[r²SCAN] Mg2HgBe2S5 in I-4m2, pressure: 1.5 GPa: volume = 19.2 Å³ per atom
[MEAM (force field)] CoNi5Al2 in I4/mmm: volume = 11.4 Å³ per atom
[BEEF-vdW] Ba4Zn in I4/m: volume = 50.5 Å³ per atom
[HISS] TaMoRu2Au2 in Amm2: volume = 15.7 Å³ per atom
[rev-vdW-DF2] TlHSe in I4mm: volume = 26.4 Å³ per atom
[SevenNet-l3i5 (machine-learned potential)] In2Al in I4/mcm (remark: doubtful: it relaxed to a cell whose proportions differ from the given one's by over 8%): volume = 24.0 Å³ per atom
[MACE-MPA-0 (machine-learned potential)] Zr2GaO in Cm (remark: doubtful: it relaxed to a cell whose proportions differ from the given one's by over 8%): volume = 16.4 Å³ per atom
[r²SCAN+D3(BJ)] Bi2Te3 in R3m: volume = 35.4 Å³ per atom [expt.: Bi2Te3 (R-3m): volume 33.87 Å³/atom (diffraction)]
[PBEsol] SrSn4Se2S3 in Immm: volume = 25.5 Å³ per atom
[HSE06] Ta3WO6 in R3: volume = 11.2 Å³ per atom
[r²SCAN] Zn3Ga3Sb2AsS3 in Cm: volume = 23.3 Å³ per atom
[PET-OMAD-S (machine-learned potential)] K2PbHfTe4 in P2/m, pressure: 1.5 GPa: volume = 32.4 Å³ per atom